PBEsol predicts that the (11-20) surface of AlB2-type YB2 (P6/mmm) (8.2 Å film) has a calculated band gap of 0.00 eV. In the lab, bulk YB2 (P6/mmm) shows a band gap of 0 eV (metallic, no gap).

MS2 gives a (010)-oriented monoclinic B4N3P surface (Cm) (6.8-Å-thick slab) an ionization energy of 5.76 eV.

PBEsol predicts that the (001) surface of LaNbO4 (I41/a) (5.9 Å film) has a calculated band gap of 4.01 eV. Experimentally, LaNbO4 (C2/c) has an optical gap of 4.35 eV (from a fit that allows for excitons, at an unstated temperature, by diffuse reflectance, on a powder).

PET-OMAD-S (machine-learned potential) gives a (11-20)-oriented wurtzite indium monoantimonide surface (9.4-Å-thick slab) a surface energy γ of 0.38 J m⁻².

RPBE predicts that Cl substituting for S in KBiS2 (R-3m) (1 in 14) has a calculated widest DOS gap near the Fermi level E_F of 1.311 eV and a calculated E_gap (HOMO-LUMO) of 0.000 eV. Experiment gives KBiS2 (R-3m) an optical gap of 1.55 eV (at room temperature, by diffuse reflectance, on a powder).

PBEsol gives a (11-20)-oriented trigonal SrGeTeS6 surface (P312) (12.7-Å-thick slab) (remark: doubtful: it includes the strain energy of another functional's geometry) a surface energy γ of -0.45 J m⁻².

vdW-DF2 gives rhombohedral silver hydrogen difluoride (AgHF2) (R-3m) a cell volume per atom of 15.3 Å³/atom.

SCAN predicts that a Cl_{Se} center (6-fold site) in a sheet of dibismuth triselenide (Bi2Se3) (biaxial strain ε_∥ = +1%, Cl doping level 16.7%) has a WF of 4.44 eV.

r²SCAN gives a V_{Si}^{0} center (next to 6 Co, 1 Ni and 6 Si) in rhombohedral NiCo3Si4 (R3) (vs. pure elements, 32 atoms/cell) (remark: doubtful: it includes the strain energy of another functional's geometry) a formation enthalpy of 1.36 eV.

PBEsol predicts that an O_{F} center (4-fold site) in orthorhombic CdMgF4 (Cmmm) (25% O-doped, +1.5% (010) epitaxial strain ({110} in tetragonal indexing)) has a cell spin magnetic moment of 1 Bohr magnetons and a maximum atom-resolved spin moment of 0.812 Bohr magnetons.

PET-MAD-S 1.6 (machine-learned potential) predicts that a (11-20)-oriented trigonal Al3CuAg surface (P3m1) (8.4-Å-thick slab) has a surface energy γ of 1.01 J m⁻².

PBE gives a (10-10) film of Ta2C (about 8 Å thick) a WF of 3.69 eV.

PBE+D3 gives a (001)-oriented monoclinic GeSnO4 surface (P2_1/c) (10.3-Å-thick slab) (remark: doubtful: it includes the strain energy of another functional's geometry) a surface energy γ of 1.57 J m⁻².

PBE predicts that trigonal Pb7NaK (P3m1) has a bulk elastic modulus of 23 GPa.

revPBE gives a sheet of FeSe (P4/nmm) (1 layer) (remark: doubtful) a WF of 4.11 eV. Experiment gives FeSe (P4/nmm) a work function of 5.05 eV (on the (001) face, by laser photoemission, on a cleaved crystal).

rev-vdW-DF2 gives an As_{C} center (next to 4 Ta) in trigonal TaSiC2 (P3m1) (sublattice concentration 1/16) (remark: doubtful: it includes the strain energy of another functional's geometry) a substitution energy of 2.01 eV.

PBE predicts that a neutral O vacancy (site 1 of 6) in monoclinic WO3 (P21/c) (32-atom cell) has a largest atomic shift in the host crystal of 0.381 Å.

PBE predicts that a (11-20)-oriented rhombohedral GaInAsSb surface (R3m) (4.3-Å-thick slab) has an E_vac − E_CBM of 3.64 eV.

PBEsol predicts that a V_{Te}^{0} center in a sheet of Al2TeSe (cell size N_atoms = 36) has a thickness t measured between outermost atomic centres of 5.451 Å, an avg. 1NN radial relaxation around the defect (+ outward, − inward) of -0.407 Å and a largest atomic shift in the host crystal of 0.503 Å.

PBE gives a (100)-oriented orthorhombic AgCa surface (Cmcm) (8.2-Å-thick slab) a WF of 2.90 eV.

PBE gives a (010)-oriented baddeleyite-type hafnium(IV) oxide surface (5.2-Å-thick slab) an E_vac − E_CBM of 2.06 eV. As measured, HfO2 (phase not stated) has an electron affinity of 2.7 eV.

PBEsol predicts that Al2AsBi (P3m1) has a cell volume per atom of 27.1 Å³/atom.

PBE predicts that a (110)-oriented CsCl-type ruthenium monosilicide surface (Pm-3m) (10.2-Å-thick slab) has a density of states within about 0.2 eV of the Fermi energy of 0.378 states/eV per atom.

PBE gives a S_{Cl} center in a sheet of V2Cl3Br3 (8.33% S-doped) a cell spin magnetic moment of 15 Bohr magnetons and a maximum atom-resolved spin moment of 1.763 Bohr magnetons.

PBEsol gives cubic Zn8SeS6O (F-43m) a mass density of 4.529 g/cc, an average nearest-neighbour interatomic distance of 2.226 Å, a cell parameter a of 10.59 Å, an average bond length from Se to its 4 closest atoms of 2.375 Å and an average bond length from O to its 4 closest atoms of 2.082 Å.

PET-OMAD-S+D3(BJ) (machine-learned potential) predicts that a sheet of trigonal Mg3ICl5 (P31m) (thickness of 2 layers) has a cleaving energy of 0.27 J m⁻².

BLYP gives a V_{Hf}^{0} center (site 1 of 2) in orthorhombic TiHf3C4 (Cmmm) (cell size N_atoms = 32) a density of states within about 0.4 eV of the Fermi energy of 0.271 states/eV per atom.

PBEsol gives trigonal AlGaInAs3 (P3m1) a single-crystal elastic constant C33 of 130.1 GPa, a single-crystal elastic constant C44 of 30.85 GPa, a Hill-averaged Poisson ratio of 0.274, a hardness (Vickers, empirical estimate) of 5.282 GPa, a longitudinal sound speed in the polycrystalline material of 4.786 km s⁻¹ and an aggregate shear-wave velocity V_S of 2.670 km s⁻¹.

PBEsol gives a (111)-oriented cubic AgAl3 surface (Pm-3m) (7.0-Å-thick slab) a density of states within about 0.2 eV of the Fermi energy of 0.376 states/eV per atom.

PBEsol gives a (010)-oriented orthorhombic GaIn2As2Sb surface (Imm2) (12.9-Å-thick slab) an E_vac − E_CBM of 4.05 eV.

PBE+rVV10L gives a V_{Ge}^{0} center in triclinic GeSi5 (P-1) (24-atom host supercell, Si-rich regime) (remark: doubtful: it includes the strain energy of another functional's geometry) a formation enthalpy of 2.92 eV.

PBEsol predicts that a Cl_{O} center (next to 1 Ta and 2 W) in orthorhombic WTaO4 (Cmmm) (25% Cl-doped) has a density of states within about 0.4 eV of the Fermi energy of 0.392 states/eV per atom.